First-principles data

crystal  symmetry  case  experiment  method  remark  computed energy gap [eV]
MgMoF$_6$  No. 148  -  -  hybrid DFT (HSE06)  doubtful  2.04
anatase TiO2  I41/amd  -  band gap 3.2 eV (anatase, bulk)  DD-RSH-CAM  -  4.60
La$_2$CdZnP$_2$O$_2$  No. 115  at the lattice parameters of La$_2$CdZnAs$_2$O$_2$  -  DFT-PBEsol  -  0.90
Ga$_4$N$_2$PAs  No. 156  -  -  hybrid DFT (HSE06)  -  0.00
Ag$_3$P$_{11}$  No. 8  +1% (100) biaxial strain  -  GLLB-SC  -  1.55
SnS2  R-3m  -  SnS2 (P-3m1): band gap 2.28 eV (single crystal, p-type, halogen-free vapor transport, 5% excess sulfur)  DFT (r2SCAN)  -  1.60
Hg$_3$ZnS$_4$  No. 38  ordered Imm2 structure  -  DFT-PBEsol  -  0.00
KTP-type RbTiPO$_5$  -  under 5 GPa pressure  RbTiPO5 (Pna21) at ambient pressure: optical gap 3.22 eV (along c, polarized transmission)  DFT (r2SCAN)  -  3.64
Hf$_3$TiTa$_4$Si$_4$  No. 38  uniaxial strain ε = -3% along [010]  -  rVV10  -  0.00
BeAu2SiTeSe3  P1  on the lattice of BeAg2SiTeSe3  -  DFT-PBEsol  -  0.84
Mg4Zn2S3Te3  P3m1  on the lattice of Cd4Zn2S3Te3  -  hybrid DFT (HSE06)  -  2.11
MgNa$_2$SnSe$_4$  No. 82  -  -  hybrid DFT (HSE06)  -  2.77
Au$_3$Mg$_4$  No. 139  +2.4% (110) biaxial strain  -  hybrid DFT (HSE06)  -  0.00
Ti$_4$MoAl$_3$  No. 123  -  -  DFT-PBEsol  -  0.00
Sr2NiPd  P63/mmc  -  -  hybrid DFT (HSE06)  -  0.00
Mo2CoPtAl8  R3  -  -  vdW-DF-cx  -  0.00